Simulation summary

[r2SCAN+rVV10] rock-salt potassium bromide (space group Fm-3m) (remark: without LO-TO splitting): highest-frequency Γ mode without LO–TO splitting = 125 cm⁻¹ [measured: KBr (Fm-3m): highest zone-centre phonon 115 cm⁻¹ (film, far-infrared transmission)]
[r2SCAN] alpha-cobalt orthosilicate: lattice constant a = 10.219 Å, cell parameter along the b axis = 5.979 Å, c = 4.784 Å [measured: a = 10.287, b = 5.989, c = 4.778 Å (55 K, diffraction, on the paper's own axes)]
[LDA] Na1 S2 Yb1 (space group R-3m): volume = 21 Å^3/atom [measured: volume 21.68 Å³/atom (293 K, diffraction)]
[BLYP] nickel tungstate (NiWO4) (space group P2/c) (remark: of the electrons alone, at long wavelengths): index of refraction = 2.82, birefringence magnitude = 0.188
[OFR2] TiP-type molybdenum monocarbide: C33 = 477 GPa, C44 = 158 GPa, C66 = 177 GPa
[optB88-vdW] TaMn2 Laves phase: E_form = -0.2 eV/atom [measured: formation enthalpy -43.51 kJ/mol (C14 Laves, MgZn2-type, high-temperature direct synthesis calorimetry)]
[r2SCAN] orthorhombic lanthanum ferrite (remark: in its own antiferromagnetic order): net magnetization = 0.0 Bohr magnetons per atom [measured: saturation moment per atom 0.0088 μB (orthorhombic perovskite, single crystal, in a saturating field, weak ferromagnetic moment of canted antiferromagnet)]
[B3LYP] KYbSiS4 (space group P21): volume = 26 Å^3/atom [measured: volume 24.10 Å³/atom (298 K, diffraction)]
[optB86b-vdW] magnetite (iron(II,III) oxide) (remark: the same as without the splitting, since it is a metal in optB86b-vdW): maximum Gamma-point phonon wavenumber with the LO-TO correction = 618 cm⁻¹
[HSE06+D3] Pb2(VO)3(SeO3)5 (space group Pnma): lattice constant a = 16.726 Å, cell parameter along the b axis = 10.651 Å, c = 8.966 Å [measured: a = 17.013, b = 10.71, c = 9.059 Å (293 K, diffraction, on the paper's own axes)]
[PBE0] B1 lithium bromide (remark: without LO-TO splitting): highest-frequency Γ mode without LO–TO splitting = 146 cm⁻¹ [measured: LiBr (Fm-3m): highest zone-centre phonon 171 cm⁻¹ (film, 295 K, far-infrared transmission minimum)]
[PBE] tetragonal bismuth oxychloride: E_form = -1.3 eV/atom [measured: formation enthalpy -366.9 kJ/mol (tetragonal, 298 K)]
[AM05] potassium tetracyanocadmate (K2Cd(CN)4) (space group Fd-3m): volume = 25 Å^3/atom [measured: volume 24.06 Å³/atom (diffraction)]
[r2SCAN] platinum diselenide (PtSe2) (space group P-3m1): lattice constant a = 3.717 Å, c = 5.831 Å [measured: a = 3.724, c = 5.062 Å (trigonal, C6)]
[r2SCAN] monoclinic TlGaSe2 (space group C2/c): calculated smallest direct band-gap energy Eg,dir = 1.75 eV
[HSE06, corrected for spin-orbit coupling] silicon tetraiodide (SiI4) (space group Pa-3): calculated E_gap = 3.8 eV